When In4P2AsSb [P-4m2] (+0.75% biaxial strain in the (001) plane) is calculated with GGA-PBEsol, the a is 4.341 angstrom, the c-axis lattice parameter is 12.08 angstrom, the mass per unit volume is 5.236 g/cc, the average nearest-neighbour interatomic distance is 2.616 angstrom, the minimum first-shell distance around As is 2.640 angstrom and the longest As bond length in the first coordination shell is 2.640 angstrom.

When Lu2O3 [No. 206] is calculated with GGA-PBE, the a is 10.47 angstrom, the mass per unit volume is 9.213 g/cc, the average nearest-neighbour interatomic distance is 2.219 angstrom and the shortest interatomic distance involving Lu is 2.215 angstrom. When Lu2O3 (Ia-3) is measured, a = 10.391 Å and the density is 9.426 g/cm³ (bixbyite).

We ran GGA-PBE on Sn2CSi [No. 160] and found that its a is 3.921 angstrom, its c-axis lattice parameter is 19.70 angstrom, its mass per unit volume is 5.270 g/cc, its average nearest-neighbour interatomic distance is 2.172 angstrom, its minimum first-shell distance around Si is 1.897 angstrom and its longest Si bond length in the first coordination shell is 1.897 angstrom.

We ran PBE+U on ordered Ba0.5Sr0.5Gd2O4 [No. 26] and found that its a is 3.513 angstrom, its unit cell dimension b is 12.28 angstrom and its c-axis lattice parameter is 10.43 angstrom.

When TiO2(B) [C2/m] (+2.4% uniaxial strain along [001]) is calculated with GGA-PBE, the a is 12.22 angstrom, the unit cell dimension b is 3.743 angstrom, the c-axis lattice parameter is 6.785 angstrom, the mass per unit volume is 3.590 g/cc, the average nearest-neighbour interatomic distance is 1.863 angstrom and the minimum first-shell distance around Ti is 1.782 angstrom. When TiO2 (C2/m) is measured, a = 12.179, b = 3.741, c = 6.525 Å (powder, diffraction, on the paper's own axes). When unstrained TiO2 (TiO2(B), monoclinic, C2/m) is measured, the density is 3.73 g/cm³.

We ran GGA-PBE on tetragonal LaC2 [No. 139] (under an applied pressure of 6 GPa) and found that its a is 3.858 angstrom, its c-axis lattice parameter is 6.491 angstrom, its mass per unit volume is 5.601 g/cc, its average nearest-neighbour interatomic distance is 1.729 angstrom, its minimum first-shell distance around C is 1.294 angstrom and its longest C bond length in the first coordination shell is 1.294 angstrom. In the lab, LaC2 (C11 type, tetragonal, I4/mmm) at ambient pressure shows a density of 5.3 g/cm³. In the lab, LaC2 (body-centred tetragonal, I4/mmm) at ambient pressure shows a = 3.94, c = 6.572 Å.

When Cd5SeTe4 [R3m] is calculated with GGA-PBEsol, the a is 4.538 angstrom, the c-axis lattice parameter is 55.48 angstrom, the mass per unit volume is 5.797 g/cc and the average nearest-neighbour interatomic distance is 2.757 angstrom.

When SnGe2SeTe2 [Cm] is calculated with GGA-PBE, the a is 14.20 angstrom, the unit cell dimension b is 4.244 angstrom, the c-axis lattice parameter is 6.100 angstrom, the mass per unit volume is 5.865 g/cc, the average nearest-neighbour interatomic distance is 2.822 angstrom and the conventional-cell β is 112.9 deg.

We ran GGA-PBEsol on In2GaAl3P6 [Cm] (+1% uniaxial strain along [010]) and found that its a is 20.49 angstrom, its unit cell dimension b is 3.999 angstrom, its c-axis lattice parameter is 6.839 angstrom, its mass per unit volume is 3.553 g/cc, its average nearest-neighbour interatomic distance is 2.390 angstrom and its minimum first-shell distance around Ga is 2.336 angstrom.

We ran GGA-PBE on defect chalcopyrite CdGa2Te4 [No. 82] and found that its a is 6.252 angstrom, its c-axis lattice parameter is 12.00 angstrom, its mass per unit volume is 5.396 g/cc and its average nearest-neighbour interatomic distance is 2.698 angstrom. In the lab, it shows a = 6.093, c = 11.81 Å (thiogallate) and a density of 5.77 g/cm³ (defect chalcopyrite).

When ordered GeS0.2Se0.2Te0.6 [No. 8] (uniaxially strained by +3% along [010]) is calculated with GGA-PBE, the a is 7.480 angstrom, the unit cell dimension b is 4.224 angstrom, the c-axis lattice parameter is 16.59 angstrom, the mass per unit volume is 5.477 g/cc, the average nearest-neighbour interatomic distance is 2.681 angstrom and the minimum first-shell distance around Se is 2.626 angstrom.

When C15 Au2Bi is calculated with GGA-PBE, the a is 8.082 angstrom, the mass per unit volume is 15.17 g/cc and the average nearest-neighbour interatomic distance is 3.022 angstrom. Experiment gives it a = 7.958 Å (maldonite) and a density of 15.46 g/cm³ (maldonite).

When ordered Ge1.5Si1.5N4 [No. 5] (uniaxially strained by +1.2% along [001]) is calculated with DFT-LDA, the a is 9.351 angstrom, the unit cell dimension b is 6.574 angstrom, the c-axis lattice parameter is 6.622 angstrom, the mass per unit volume is 4.776 g/cc, the average nearest-neighbour interatomic distance is 1.757 angstrom and the minimum first-shell distance around Si is 1.727 angstrom.

When kesterite-type Cu2ZnGeSe4 ((001) in-plane biaxial strain of -0.75%) is calculated with GGA-PBEsol, the a is 5.530 angstrom, the c-axis lattice parameter is 11.18 angstrom, the mass per unit volume is 5.644 g/cc, the average nearest-neighbour interatomic distance is 2.388 angstrom, the minimum first-shell distance around Se is 2.372 angstrom and the longest Se bond length in the first coordination shell is 2.434 angstrom. Measurements on unstrained Cu2ZnGeSe4 (tetragonal) find a density of 5.54 g/cm³. Measurements on unstrained Cu2ZnGeSe4 (I-4) find a = 5.61 Å (X-ray diffraction).

When β-Ge3N4 [P63/m] (-1.2% biaxial strain in the (0001) plane) is calculated with GGA-PBEsol, the a is 7.960 angstrom, the c-axis lattice parameter is 3.103 angstrom, the mass per unit volume is 5.343 g/cc, the average nearest-neighbour interatomic distance is 1.826 angstrom, the minimum first-shell distance around N is 1.820 angstrom and the longest N bond length in the first coordination shell is 1.837 angstrom. Measurements on unstrained Ge3N4 (rhombohedral, R-3) find a density of 5.25 g/cm³ (pycnometry). Measurements on unstrained Ge3N4 (β, P63/m) find a = 8.028, c = 3.077 Å.

When Mn2ZnS3 [Immm] is calculated with GGA-PBEsol (remark: not the ground state), the a is 3.500 angstrom, the unit cell dimension b is 4.977 angstrom, the c-axis lattice parameter is 10.68 angstrom, the mass per unit volume is 4.848 g/cc, the average nearest-neighbour interatomic distance is 2.486 angstrom and the minimum first-shell distance around S is 2.484 angstrom.